Pd2Si (space group Fm-3m) | SevenNet-0 (machine-learned potential) | cell volume per atom 15.8 Å^3/atom [experimental value: Pd2Si (P-62m): volume 13.94 Å³/atom (diffraction)]
L12 Pt3Fe | LDA (remark: not the ground state) | cell volume per atom 14.0 Å^3/atom [experimental value: volume 14.42 Å³/atom (diffraction)]
WHfSiGe (space group Pmmm) | PBE | cell volume per atom 16.6 Å^3/atom
rutile hafnium dioxide (space group P4_2/mnm) | revTPSS | cell volume per atom 12.5 Å^3/atom [experimental value: HfO2 (P21/c): volume 11.53 Å³/atom (diffraction)]
PdTa2S6 (space group C2/m), under uniaxial strain of +1.5% in the [010] direction | PBE+D3(BJ) | cell volume per atom 18.8 Å^3/atom [experimental value: unstrained PdTa2S6 (C2/m): volume 19.25 Å³/atom (diffraction)]
wurtzite boron nitride, +3% (0001) biaxial strain | PBE+D3(BJ) | cell volume per atom 6.2 Å^3/atom [experimental value: unstrained BN (F-43m): volume 5.91 Å³/atom (diffraction)]
ordered Hf0.25Ti0.75O2 (space group Cm), -3.6% (001) biaxial strain | PET-MAD-S 1.6+D3(BJ) (machine-learned potential) | cell volume per atom 12.0 Å^3/atom
SbGaS3 (space group R3c), at 0.5 GPa | MACE-MPA-0 (machine-learned potential) | cell volume per atom 22.8 Å^3/atom
ZrSiCSn (space group P3m1) | r2SCAN | cell volume per atom 19.2 Å^3/atom
BaCaHf2O6 (space group P4/mmm) | PET-OMAD-S (machine-learned potential) | cell volume per atom 13.9 Å^3/atom
wurtzite gallium(III) phosphide (space group P6_3mc), under uniaxial strain of +2.4% in the [11-20] direction | LDA | cell volume per atom 20.0 Å^3/atom [experimental value: unstrained GaP (F-43m): volume 20.24 Å³/atom (diffraction)]
Sn5In2 (space group C2/m) | PBE | cell volume per atom 28.1 Å^3/atom
TiNb7N8 (space group Pmmm) | vdW-DF-C09 | cell volume per atom 10.5 Å^3/atom
AgCu2Ga (space group F-43m) | PET-OMat-S (machine-learned potential) | cell volume per atom 14.2 Å^3/atom
BiZn4KO3 (space group P-6m2) | PBE | cell volume per atom 19.4 Å^3/atom
tin(IV) selenide (SnSe2) (space group Fd-3m) | PET-OMat-S (machine-learned potential) | cell volume per atom 27.8 Å^3/atom [experimental value: SnSe2 (P-3m1): volume 25.74 Å³/atom (diffraction)]